{"compound": "GaAl2PSb2", "space_group": "Cm", "system": "(010) surface, 10.5 Å film", "method": "HSEsol", "calculated Eg^dir [eV]": 1.470}
{"compound": "Zr2Ti2Fe2As3", "space_group": "Amm2", "method": "DFT-PBEsol", "remark": "doubtful: the cell and its end members may not have kept one structure", "mixing enthalpy with respect to Amm2 Ti₄Fe₂As₃ and Amm2 Zr₄Fe₂As₃ [meV per atom]": -34.65}
{"compound": "Ta5Rh", "space_group": "Cmmm", "system": "(010) surface, 13.6 Å film", "method": "DFT-r2SCAN", "N(E) within ~0.2 eV of EF [states/eV per atom]": 0.903}
{"compound": "Zr₂ZnAl(010) surface", "space_group": "Amm2", "system": "5.0 Å film", "method": "DFT (LDA)", "N(E) within ~0.2 eV of EF [states/eV per atom]": 1.295}
{"compound": "RbK₂OsO₄(100) surface", "space_group": "I4̄m2", "system": "12.7 Å film", "method": "DFT-HSE06", "calculated VBM–CBM gap [eV]": 0.98}
{"compound": "AgAlSe₂(101̄0) surface", "space_group": "R3̄m", "system": "6.4 Å film", "method": "DFT-HSE06", "calculated VBM–CBM gap [eV]": 0.75, "experiment": "bulk AgAlSe2 (I-42d): band gap 2.55 eV"}
{"compound": "In₅NP₄(112̄0) surface", "space_group": "R3m", "system": "4.0 Å film", "method": "DFT (LDA)", "E_vac − E_VBM [eV]": 5.63}
{"compound": "Ba2CoN2", "system": "(001) film, about 13 Å thick (on the ordered crystal's own axes), with C for the outermost N", "method": "DFT-PBEsol", "E_vac − E_VBM [eV]": 2.36}
{"compound": "Ba₂MgAl₂As₄", "space_group": "P1̄", "system": "Mg-site Na, 1 in 4", "method": "DFT-HSE06", "remark": "doubtful: it includes the strain energy of another functional's geometry", "substitutional energy [eV]": 0.97}
{"compound": "Y₃BiMo₄N₁₂", "space_group": "C2", "method": "DFT-HSE06", "remark": "doubtful: it includes the strain energy of another functional's geometry", "mixing enthalpy with respect to C2/c YMoN₃ and C2/c BiMoN₃ [meV per atom]": 15.59}
{"compound": "W₂Mo₅", "space_group": "I4/mmm", "system": "neutral W antisite on the Mo site (next to 8 Mo), 35-atom cell", "method": "DFT-PBEsol", "N(E) within ~0.4 eV of EF [states/eV per atom]": 0.584}
{"compound": "NiCu₂", "space_group": "P3̄m1", "system": "neutral Cu antisite on the Ni site, 27-atom cell", "method": "DFT-r2SCAN", "N(E) within ~0.4 eV of EF [states/eV per atom]": 0.585, "spin polarization near the Fermi level [%]": -31.32, "maximum site-projected spin moment [μ_B]": 0.398}
{"compound": "MgSn5Te6", "space_group": "C2/m", "system": "(010) surface, 19.8 Å film", "method": "rSCAN", "E_vac − E_CBM [eV]": 4.23}
{"compound": "PuPt", "space_group": "Cmcm", "system": "neutral missing Pu atom, 24-atom cell", "method": "DFT-PBEsol", "N(E) within ~0.4 eV of EF [states/eV per atom]": 3.107, "spin polarization near the Fermi level [%]": 86.25, "total spin moment ms of the cell [μ_B]": 58.21, "maximum site-projected spin moment [μ_B]": 4.789}
{"compound": "MgZn3O4", "space_group": "C2/m", "system": "(001) surface, 11.1 Å film", "method": "DFT-HSE06", "calculated Eg^dir [eV]": 3.300, "experiment": "Mg0.25Zn0.75O (alloy, wurtzite, P63mc): band gap 3.8 eV (film, 300 K, optical absorption)"}
{"compound": "Ti₂PtSiGe", "space_group": "Pmc2₁", "method": "BLYP", "remark": "doubtful: it includes the strain energy of another functional's geometry", "mixing enthalpy with respect to P4/mbm Ti₂PtSi₂ and P4/mbm Ti₂PtGe₂ [meV per atom]": -0.936}
{"compound": "Sr₃Pd₄Sb₄", "space_group": "Pmmm", "system": "neutral Sr antisite on the Sb site (3-fold site), 33-atom cell", "method": "HSE12", "N(E) within ~0.4 eV of EF [states/eV per atom]": 0.184}
{"compound": "Ru₂Ni", "space_group": "Cmcm", "system": "Ni-site Co, 1 in 12", "method": "SevenNet-l3i5 (machine-learned potential)", "substitutional energy [eV]": -0.05}
{"compound": "TiNi₂Si₆(101̄0) surface", "space_group": "P3̄m1", "system": "12.8 Å film", "method": "HSEsol", "N(E) within ~0.2 eV of EF [states/eV per atom]": 0.241}
{"compound": "RhNbO₄(010) surface", "space_group": "P2/c", "system": "17.1 Å film", "method": "MACE-MPA-0 (machine-learned potential)", "surface energy [J/m^2]": 0.96}
{"compound": "La₆CN₂O₃", "space_group": "C2/m", "system": "neutral missing La atom (next to 3 N and 3 O), 36-atom cell, from the pure elements", "method": "DFT-r2SCAN", "E_f [eV]": 2.76}
{"compound": "Sr₅O₄", "space_group": "I4/m", "method": "DFT-r2SCAN", "ΔEf [eV atom⁻¹]": -2.56}
{"compound": "ordered SrZn₀.₂₅Hg₀.₇₅O₂", "space_group": "R3̄m", "method": "DFT (LDA)", "remark": "doubtful: it includes the strain energy of another functional's geometry", "ΔEf [eV atom⁻¹]": -2.04}
{"compound": "AgC₄N₃", "space_group": "Ima2", "method": "rVV10", "average volume per atom [Å^3/atom]": 15.4}